DFT results

According to r²SCAN, a substitutional Cu impurity at the Fe site (site 1 of 3) in FeGa (R-3m, no. 166) (site fraction 1/13) has a lattice parameter along the a axis of 12.45 Å, a cell parameter along the c axis of 7.741 Å, a mean dopant–neighbour distance over the 12 closest atoms of 2.542 Å and a volume change per atom of 0.326 %.

According to r²SCAN, As5Ga5In2Sb2 (Cm, no. 8) has a lattice parameter along the a axis of 7.265 Å, a b of 4.195 Å and a cell parameter along the c axis of 24.12 Å.

According to r²SCAN+D3(BJ), a substitutional Sb impurity at the Sn site (next to 3 S and 3 Se) in PtS4Se4Sn3 (Pm, no. 6) (site fraction 1/6) has a lattice parameter along the a axis of 6.412 Å, a b of 3.713 Å, a cell parameter along the c axis of 12.06 Å, a mean dopant–neighbour distance over the 6 closest atoms of 2.680 Å and a volume change per atom of 0.896 %.

At the r²SCAN level, SnTi3 (Pm-3n, no. 223) shows a lattice parameter along the a axis of 5.227 Å.

At the r²SCAN level, CoCu5Ni2 (Pm, no. 6) shows a lattice parameter along the a axis of 4.341 Å, a b of 2.487 Å and a cell parameter along the c axis of 8.362 Å.

According to HSE, AuClFrI2 (I4/mmm, no. 139) has a lattice parameter along the a axis of 8.388 Å, a cell parameter along the c axis of 11.81 Å, a density of 5.669 g/cc, a nearest-neighbor distance averaged over all atoms of 2.856 Å and a shortest interatomic contact of 2.297 Å.

According to r²SCAN, Sb substituting for Si in CdSiP2 (I-42d) (1 in 8) has a lattice parameter along the a axis of 5.731 Å, a cell parameter along the c axis of 10.67 Å, a mean dopant–neighbour distance over the 4 closest atoms of 2.572 Å and a volume change per atom of 3.077 %.

At the r²SCAN level, cubic CdMn7O12 shows a lattice parameter along the a axis of 7.356 Å.

At the r²SCAN level, Ge2InPd7 (I4/mmm, no. 139) shows a lattice parameter along the a axis of 4.040 Å, a cell parameter along the c axis of 19.84 Å, a density of 10.31 g/cc, a nearest-neighbor distance averaged over all atoms of 2.560 Å and a shortest interatomic contact of 2.475 Å.

According to HSE06+D3, AgGaP2Se6 (P-31c, no. 163) has a lattice parameter along the a axis of 6.372 Å, a cell parameter along the c axis of 13.65 Å, a density of 4.935 g/cc, a nearest-neighbor distance averaged over all atoms of 2.301 Å and an average interlayer spacing of 6.827 Å. As measured, it has a = 6.375, c = 13.32 Å (diffraction). As measured, AgGaP2Se6 (β, trigonal) has a density of 5.05 g/cm³ (calculated from lattice parameters, X-ray density).

At the r²SCAN level, Ga2InP3 (Pm, no. 6) shows a lattice parameter along the a axis of 6.879 Å, a b of 3.954 Å and a cell parameter along the c axis of 9.708 Å.

At the r²SCAN level, a substitutional Zr impurity at the Nb site in FeNbNi2 (I4/mmm, no. 139) (site fraction 1/9) shows a lattice parameter along the a axis of 3.662 Å, a cell parameter along the c axis of 7.476 Å, a mean dopant–neighbour distance over the 12 closest atoms of 2.646 Å and a volume change per atom of 0.790 %.

At the r²SCAN level, a substitutional Bi impurity at the W site (site 1 of 4) in CN3Nb2W2 (P3m1, no. 156) (with 25% bismuth) shows a lattice parameter along the a axis of 2.978 Å, a cell parameter along the c axis of 23.77 Å, a mean dopant–neighbour distance over the 6 closest atoms of 2.727 Å and a volume change per atom of 7.790 %.

At the r²SCAN level, a substitutional Al impurity at the Cd site (next to 4 Te) in Cd3Hg2STe4 (P1, no. 1) (site fraction 1/9) shows a lattice parameter along the a axis of 4.523 Å, a b of 6.416 Å, a cell parameter along the c axis of 12.07 Å, a mean dopant–neighbour distance over the 4 closest atoms of 2.651 Å and a volume change per atom of -0.039 %.

According to r²SCAN, As3Ba2Pd3 (Immm, no. 71) has a lattice parameter along the a axis of 4.461 Å, a b of 4.517 Å and a cell parameter along the c axis of 36.21 Å.

At the r²SCAN level, a substitutional Co impurity at the Sn site in pyrite-type O2Sn (site fraction 1/8) shows a lattice parameter along the a axis of 5.069 Å, a mean dopant–neighbour distance over the 6 closest atoms of 2.009 Å and a volume change per atom of -1.882 %.